Simulation summary

Task: estimate the DFT (PBEsol) result for tetragonal Cr-Cu compound CrCu₅ [P4/mmm, #123] (remark: not the ground state; doubtful).
Answer: density 9.059 g/cm³, mean distance to the nearest neighbour 2.460 Å, lattice constant a 2.460 Å, lattice constant c 11.20 Å and mean distance from the Cu site to its 12 nearest neighbours 2.517 Å

Task: estimate the DFT (PBEsol) result for trigonal titanium molybdenum germanide Ti₃MoGe₂ [P3̄m1, #164].
Answer: energy of formation -0.55 eV/atom

Task: estimate the DFT (r2SCAN) result for La2Rh2PdSn3 [Amm2].
Answer: density of states within about 0.2 eV of the Fermi level 0.572 states/eV per atom

Q: What does DFT (r2SCAN) give for a two-dimensional (2D) nanosheet of titanium molybdenum sulfide Ti₂MoS₆?
A: The mean distance to the nearest neighbour is 2.409 Å, the height between the outermost atoms is 3.014 Å, the lattice constant a is 5.721 Å and the mean distance from the Ti site to its 6 nearest neighbours is 2.447 Å.

Task: estimate the GW (G0W0 from HSE06) result for tetragonal Li₂SrGeSe₄ [I4̄2m, #121].
Answer: calculated smallest direct gap 2.869 eV

Task: estimate the TASK result for tetragonal Cu₂InBTe₄ [I4̄, #82].
Answer: calculated band gap 1.27 eV

Q: What does BEEF-vdW give for tetragonal Zr-Cr-Pt compound ZrCrPt₆ [P4/mmm, #123] (in the VCrPt₆ lattice)?
A: The net moment is 0.36 μB/atom.

Q: What does GAM give for CsZn2I5 [C2] (remark: doubtful)?
A: The hole mass (harmonic mean over directions) is 2.395 m_e.

Q: What does DFT (PBEsol) give for half-Heusler TiPtGe [F-43m]?
A: The volume is 17.3 Å³/atom.

Task: estimate the DFT (r2SCAN) result for In3N2Sb [P31m].
Answer: volume 21.0 Å³/atom

Task: estimate the rev-vdW-DF2 result for monoclinic HfSSe [C2/m, #12] (pressure: 3 GPa) (remark: doubtful: the gap is so narrow that the bands may be inverted).
Answer: hole mass (harmonic mean over directions) 0.387 m_e

Q: What does OFR2 give for tetragonal Au-Li compound Au₅Li₄ [I4/mmm, #139]?
A: The density of states within about 0.2 eV of the Fermi level is 0.343 states/eV per atom.

Q: What does DFT (r2SCAN) give for hexagonal Ti₄SnC₂Se [P6̄m2, #187] (pressure: 10 GPa)?
A: The lattice constant a is 3.156 Å, the lattice constant c is 12.46 Å, the density is 6.385 g/cm³, the mean distance to the nearest neighbour is 2.274 Å, the shortest distance from Sn to its first shell of neighbours is 2.886 Å and the longest distance from Sn to its first shell of neighbours is 3.156 Å.

Q: What does MS1 give for AlInTeS5 [P1] (remark: doubtful)?
A: The hole mass (harmonic mean over directions) is 1.523 m_e.

Q: What does HSE12s give for trigonal potassium ruthenium fluoride K₂RuF₆ [P3̄m1, #164]?
A: The net moment is 0.22 μB/atom.

Q: What does HISS give for triclinic C₄H₆N₄O₃S₂ [P1̄, #2]?
A: The calculated smallest direct gap is 5.092 eV.

Q: What does DFT (LDA) give for tetragonal Au₃PSe₄ [I4̄2m, #121]?
A: The volume is 23.5 Å³/atom.

Task: estimate the LAK result for Pt2NiAl3 [P-4m2] (remark: doubtful: it includes the strain energy of another functional's geometry).
Answer: energy of formation -0.70 eV/atom

Task: estimate the TM result for Hf5SSe5Te4 [P3m1].
Answer: density of states within about 0.4 eV of the Fermi level 0.233 states/eV per atom

Q: What does DFT (r2SCAN) give for Sc3InAlN5 [R3m] (-1.5% biaxial strain in the (10-10) plane)?
A: The volume is 10.8 Å³/atom.

Task: estimate the MVS result for tetragonal titanium niobium vanadium nitride TiNbV₂N₄ [P4/mmm, #123] (+1% isotropic strain within the (110) plane).
Answer: density of states within about 0.2 eV of the Fermi level 0.707 states/eV per atom

Task: estimate the AM05 result for monoclinic CuAgSbO₃ [Pc, #7].
Answer: hole mass (harmonic mean over directions) 2.824 m_e

Experimentally, C26H16 (P-1) has an optical gap of 1.4 eV (lowest singlet exciton).
Task: estimate the HSE06+D3(BJ) result for triclinic C₂₆H₁₆ [P1̄, #2].
Answer: calculated band gap 0.47 eV

In experiments on unstrained MnPd (P4/mmm), the ordered moment is 4.4 μB (for Mn, neutron diffraction).
Q: What does DFT (PBEsol) give for B2 MnPd [Pm3̄m, #221] (-3% isotropic strain within the (111) plane) (remark: not the ground state)?
A: The density of states within about 0.2 eV of the Fermi level is 0.609 states/eV per atom, the spin polarisation near the Fermi level is -57.00 %, the largest spin moment on one atom is 3.869 μB, the energy relative to the unstrained cell is 26.85 meV/atom and the mean in-plane stress, positive in tension is -10.24 GPa.

Q: What does DFT (PBEsol) give for tetragonal barium titanium lead oxide BaTiPb₂O₆ [P4mm, #99]?
A: The calculated smallest direct gap is 1.056 eV.

Task: estimate the HSE12s result for Zr2Hf2S7Se [Cm] (at 4 GPa).
Answer: calculated smallest direct gap 0.881 eV

Task: estimate the MVS result for monoclinic calcium iron nitride Ca₂Fe₂N₃ [C2/m, #12].
Answer: calculated band gap 0.00 eV

Task: estimate the r2SCAN+D3(BJ) result for tetragonal CS₂ [P4₂/mnm, #136] (pressure: 1 GPa).
Answer: volume 23.8 Å³/atom

Q: What does LDA (VWN) give for tetragonal Co-Pt compound Co₄Pt₃ [I4/mmm, #139]?
A: The density of states within about 0.2 eV of the Fermi level is 1.039 states/eV per atom, the spin polarisation near the Fermi level is -50.09 % and the largest spin moment on one atom is 1.820 μB.

Task: estimate the hybrid DFT (HSE06) result for monoclinic silver cadmium chloride Ag₂CdCl₄ [C2/m, #12] (remark: doubtful).
Answer: hole mass (harmonic mean over directions) 3.608 m_e

Q: What does WC give for monoclinic Cu-In-Bi compound Cu₂InBi₂ [P2₁/m, #11] (remark: doubtful)?
A: The density of states within about 0.2 eV of the Fermi level is 0.360 states/eV per atom.

Q: What does hybrid DFT (HSE06) give for MgMnSe2 [P-4m2] (remark: doubtful: it includes the strain energy of another functional's geometry)?
A: The energy of formation is -1.22 eV/atom.